DFT results

rev-vdW-DF2 gives 2H-WSSe in P63mc (+1% biaxial strain in the (0001) plane) a cell volume per atom of 19.5 Å³/atom.
GGA-PBE predicts that Ti2InC MAX phase (uniaxial [11-20] strain of +0.75%) has a cell volume per atom of 15.4 Å³/atom.
DFT-LDA predicts that SnGe3 in P63mc (+1.5% uniaxial strain along [0001]) has a cell volume per atom of 25.6 Å³/atom.
When Cu (Fm-3m) is measured, the volume is 11.81 Å³/atom (diffraction). r²SCAN predicts that hcp copper in P6_3/mmc has a cell volume per atom of 11.5 Å³/atom.
GGA-PBEsol predicts that TiW2NbSi4 in Pmm2 (uniaxial [010] strain of -1%) has a cell volume per atom of 14.7 Å³/atom.
GGA-PBEsol predicts that ordered W0.5Mo0.5 in Cmme has a cell volume per atom of 15.5 Å³/atom.
GGA-PBEsol gives BaCaIrO4 in I4mm a cell volume per atom of 13.8 Å³/atom.
GGA-PBE gives Ag2GaAlS4 in I-4 a cell volume per atom of 21.9 Å³/atom.
GGA-PBE predicts that ordered Hf0.75Zr0.25O2 in P-42m (under biaxial strain of +1.6% in the (001) plane) has a cell volume per atom of 11.7 Å³/atom.
MACE-MPA-0 (machine-learned potential) predicts that tin disulfide in P6_222 has a cell volume per atom of 37.5 Å³/atom.
GGA-PBEsol predicts that YCuTe2 in P3m1 has a cell volume per atom of 27.1 Å³/atom.
GGA-PBE gives Ni2GeSi in P21/m a cell volume per atom of 13.1 Å³/atom.
GGA-PBE predicts that GeSiN2O in Cm (uniaxial [010] strain of -1.5%) has a cell volume per atom of 13.1 Å³/atom.
rev-vdW-DF2 gives PbSi5C5Sn in P3m1 a cell volume per atom of 13.6 Å³/atom.
Measurements on K2SrNiN6O12 (Fm-3) find a volume of 13.18 Å³/atom (diffraction). MACE-MPA-0 (machine-learned potential) predicts that K2SrNiN6O12 in Fm-3 has a cell volume per atom of 13.9 Å³/atom.
As measured, Ta2O5 (Pmmm) has a volume of 12.73 Å³/atom (diffraction). SevenNet-0 (machine-learned potential) predicts that B-Ta2O5 in C2/c has a cell volume per atom of 12.4 Å³/atom.
PET-OMAD-S (machine-learned potential) gives Tl2In2IClBr2 in P4mm (-1.2% uniaxial strain along [110]) a cell volume per atom of 30.3 Å³/atom.
PBE+D3(BJ) gives CdI2-type hafnium disulfide (under biaxial strain of -3% in the (0001) plane) a cell volume per atom of 20.5 Å³/atom.
PET-OMat-S (machine-learned potential) gives MgCoO2 in R-3m a cell volume per atom of 9.7 Å³/atom.
GGA-PBEsol gives ordered Ge1.5Si1.5N4 in P-6 (uniaxial [11-20] strain of -3%) a cell volume per atom of 11.2 Å³/atom.
DFT-LDA predicts that Cs2AgCrCl6 in P-3m1 (-1% uniaxial strain along [11-20]) has a cell volume per atom of 25.5 Å³/atom.
In experiments on InP (F-43m), the volume is 25.27 Å³/atom (diffraction). PW91 gives WZ indium phosphide a cell volume per atom of 26.4 Å³/atom.
GGA-PBE gives ordered In0.5Ga0.5P0.5As0.5 in Pmm2 a cell volume per atom of 25.1 Å³/atom.
Experiment gives GaP (F-43m) a volume of 20.24 Å³/atom (diffraction). GGA-PBE predicts that gallium phosphide in R-3m has a cell volume per atom of 21.0 Å³/atom.
GGA-PBEsol gives IrCoSi4 in R-3m (at a pressure of 2 GPa) a cell volume per atom of 13.7 Å³/atom.
r²SCAN gives ordered In0.8Ga0.2P0.2Sb0.8 in Cm a cell volume per atom of 31.8 Å³/atom.
GGA-PBEsol gives Sc2GaN3 in Immm (at a pressure of 10 GPa) a cell volume per atom of 10.3 Å³/atom.
GGA-PBEsol predicts that ordered Hf0.5Ti0.5WMo in Imm2 (under biaxial strain of -2% in the (001) plane) has a cell volume per atom of 16.9 Å³/atom.
PET-OMAD-S (machine-learned potential) gives In5Sb4Bi in I-4m2 a cell volume per atom of 35.2 Å³/atom.
In the lab, InN (P63mc) shows a volume of 15.39 Å³/atom (diffraction). GGA-PBE gives zincblende indium nitride a cell volume per atom of 16.1 Å³/atom.
When PbFCl (P4/nmm) at ambient pressure is measured, the volume is 20.32 Å³/atom (diffraction). GGA-PBEsol predicts that matlockite (PbFCl) (at a pressure of 4 GPa) has a cell volume per atom of 18.7 Å³/atom.
As measured, Sr2Co2O5 (Ima2) has a volume of 13.36 Å³/atom (diffraction). GGA-PBE gives Sr2Co2O5 in P4/mmm (spin-polarized, FM) a cell volume per atom of 12.6 Å³/atom.